silver(I) cyanide in P6mm by optB88-vdW (remark: doubtful: it relaxed to a cell whose proportions differ from the given one's by over 8%) → formation energy 0.39 eV per atom [expt.: AgCN (R3m): formation enthalpy 146 kJ/mol (298 K)]
IrRh₃Mg₄ in R3̄m by DFT (PBEsol) (remark: without LO-TO splitting) → top zone-centre optical mode 327 1/cm
Cd₂MgBeTe₂Se₂ in Cmm2 by DFT (PBEsol) → longitudinal sound speed in the polycrystalline material 3.796 km/s, transverse acoustic velocity vT in polycrystalline form 1.901 km/s, Debye temperature from elastic constants 210.7 K
Ag₄I₃Cl in Pm3̄m by HLE16 → CBM effective mass 0.36 m₀
AuCuBa₂ in R3m by DFT (PBEsol) → density of states N(E) averaged over approximately EF ± 0.2 eV 0.675 states/eV per atom, mean Fermi speed 3.594 10⁵ m/s, G_VRH 8.22 GPa, Hill Young's modulus EH 21.62 GPa, elastic tensor component C11 47.49 GPa, elastic tensor component C12 21.89 GPa
Sr₂H₄SeS₃ in Cm, -3% uniaxial deformation along [001], cell otherwise fixed by rVV10 → strain energy 2.310 meV per atom, longitudinal stress in uniaxial tension (+) or compression (−) -1.109 GPa
La2Au3Ga in Pmm2 by DFT (r2SCAN) → mean atomic volume 24.0 Å³/atom
ZnAuHfSc in P4mm by DFT (r2SCAN) (remark: doubtful) → density of states N(E) averaged over approximately EF ± 0.2 eV 0.815 states/eV per atom, mean Fermi speed 2.802 10⁵ m/s
Nb3CN2 in Amm2 by DFT (PBEsol) → mean atomic volume 11.5 Å³/atom
Hg₆S₄SeTe in P3m1 by DFT (r2SCAN) → formation energy -0.20 eV per atom
GaIn₃N₃Sb in R3m by DFT (PBEsol) → bulk elastic modulus 96 GPa
Rb2AuCuSe2 in C2/m, -1% uniaxial strain along [100] by DFT (r2SCAN) → unit-cell parameter a 15.13 Å, b lattice parameter 5.146 Å, lattice parameter c 5.274 Å, ρ 4.767 g/cm^3, mean NN distance 2.692 Å, shortest bond length from Au to its first coordination sphere 2.462 Å
In₂Tl₂Rb₃CsTe₄ in Pm by hybrid DFT (HSE06) → lowest ω_opt(Γ) (< 0 if imaginary) 19.12 1/cm
NiK₂F₂Br₂ in C2/m by MACE-MPA-0 (machine-learned potential) → mean atomic volume 24.8 Å³/atom
Ag₃Te₂ in P4mm by SevenNet-0 (machine-learned potential) → mean atomic volume 25.5 Å³/atom
HgMgLiSb in F4̄3m by DFT (PBEsol) → mean atomic volume 21.2 Å³/atom
NbCu2 in I4/mmm by TPSS → density of states N(E) averaged over approximately EF ± 0.2 eV 0.716 states/eV per atom, mean Fermi speed 5.688 10⁵ m/s
bcc metallic lithium, +1.2% [001] uniaxial strain by WC → density of states N(E) averaged over approximately EF ± 0.2 eV 0.483 states/eV per atom, mean Fermi speed 8.431 10⁵ m/s, direction-averaged ωp 6.653 eV, basal-plane Drude plasma energy ħω_p 6.657 eV, bare c-axis plasma frequency ωp,c 6.645 eV, mean ρ0 × λ over crystal directions 9.642 10⁻¹⁶ Ω m² [expt.: unstrained Li (Im-3m): plasma energy 6.4 eV (Drude fit to optical data), plasma energy 6.4 eV (by fitting optical data)]
Cu₂Mg₂Ba₃P₄ in P3̄m1, lattice fixed to that of Ba₃Mg₂Cu₂As₄ by DFT (PBEsol) → calculated lowest direct band-gap energy E_dir 0.736 eV
MgLa2 in C2/c by SevenNet-l3i5 (machine-learned potential) (remark: doubtful: it relaxed to a cell whose proportions differ from the given one's by over 8%) → mean atomic volume 32.4 Å³/atom
ScRbTeSe in P1 by hybrid DFT (HSE06) → calculated band gap 1.92 eV
WVP₂ in P3̄m1 by DFT (r2SCAN) → formation energy -0.67 eV per atom
Al₂ZnNiSr in I4mm, lattice fixed to that of SrPtZnAl₂ by r2SCAN-L → density of states N(E) averaged over approximately EF ± 0.2 eV 0.619 states/eV per atom
HfTiN2O in I4mm by PET-OMAD-S (machine-learned potential) → bulk elastic modulus 164 GPa